Ga$_4$AlBAs$_6$ (space group P3m1, #156); DFT-LDA; formation energy: -0.18 eV/atom
Mg$_2$Ga (space group P$\bar{6}$2c, #190), at 4 GPa; DFT (PBEsol) (remark: doubtful: the cell's symmetry or starting geometry may have kept it from a lower structure); density of states within about 0.4 eV of the Fermi level: 0.339 states/eV per atom
bismuth orthoniobate (space group I4$_1$/amd, #141); PET-MAD-S 1.6 (machine-learned potential) (remark: without LO-TO splitting); highest zone-center phonon frequency: 860 cm-1; vs measured: BiNbO4 (Pnna): highest zone-centre phonon 894 cm⁻¹ (powder, Raman scattering at room temperature)
WNb$_2$S$_6$ (space group P$\bar{6}$m2, #187), at 2 GPa; DFT-LDA; density of states within about 0.2 eV of the Fermi level: 0.573 states/eV per atom
ordered WMo$_2$Al$_{0.5}$Ga$_{0.5}$ (space group P$\bar{1}$, #2), P-1 order; N12; density of states within about 0.4 eV of the Fermi level: 0.454 states/eV per atom
Ga$_3$B$_3$As$_4$Bi$_2$ (space group P3m1, #156); r2SCAN meta-GGA; density: 6.441 g/cm³; mean distance to the nearest neighbour: 2.273 Å; lattice constant a: 3.870 Å; lattice constant c: 19.07 Å; mean distance from the Bi site to its first shell of neighbours: 2.381 Å
Ni$_5$Si (space group Cmmm, #65); DFT (PBEsol); density of states within about 0.2 eV of the Fermi level: 1.194 states/eV per atom; spin polarisation near the Fermi level: -19.57 %; largest spin moment on one atom: 0.134 μB
CoPtPd$_2$Si$_5$ (space group P3m1, #156), -3% uniaxial strain along [0001]; DFT (PBEsol); density of states within about 0.2 eV of the Fermi level: 0.433 states/eV per atom; energy relative to the unstrained cell: 3.688 meV/atom; uniaxial stress, positive in tension: -2.223 GPa
MnPd4Au (space group P-1); MACE-MPA-0 (machine-learned potential); bulk modulus: 144 GPa
tetragonal thallium monoselenide (space group I4/mcm, #140); r2SCAN meta-GGA; calculated band gap: 0.38 eV; vs measured: band gap 0.74 eV (298 K)
CaPtSn (space group P2$_1$3, #198); DFT-LDA (remark: doubtful: it includes the strain energy of another functional's geometry); formation energy: -0.73 eV/atom
A-type yttrium(III) oxide (space group P$\bar{3}$m1, #164), -1% uniaxial strain along [11-20]; PET-OMat-S+D3(BJ) (machine-learned potential); energy relative to the unstrained cell: 0.301 meV/atom; uniaxial stress, positive in tension: -0.717 GPa
perovskite yttrium orthochromite; DFT (PBEsol) (remark: not the ground state); hole mass (harmonic mean over directions): 2.157 m_e; largest spin moment on one atom: 2.728 μB; vs measured: ordered moment 2.45 μB (for Cr, at 12 K, by neutron diffraction, on a powder)
Fe$_2$PdAl$_2$B$_2$ (space group Cmmm, #65), -1.6% biaxial strain in the (001) plane; PET-OMat-S (machine-learned potential); volume: 10.4 Å³/atom
C$_6$H$_{15}$N$_3$O$_7$ (space group P2$_1$, #4), at 0.5 GPa; HISS; calculated band gap: 6.24 eV
Tl$_3$Ga$_3$Se$_4$Te$_2$, nanosheet; rSCAN (remark: doubtful); electron affinity: 4.56 eV